First-principles data

Calculations on 2D layered perovskite Cs3Sb2I9 with r²SCAN yield a lattice constant a of 8.546 Å and a lattice constant c of 10.518 Å. In the lab, it shows a = 8.42, c = 10.386 Å. Calculations on BiTlTe2 (R-3m, #166) with r2SCAN-L yield a volume of 36 Å³ per atom. Calculations on Ta2NiBa3O9 (P-3m1, #164) with HSE yield a spin moment of Ni of 1.75 μB. With rVV10, we obtain for C40 VSi2 (P6422, #181) a lattice constant a of 4.576 Å and a lattice constant c of 6.382 Å. Experimentally, VSi2 (P6422) has a = 4.571 Å (hexagonal).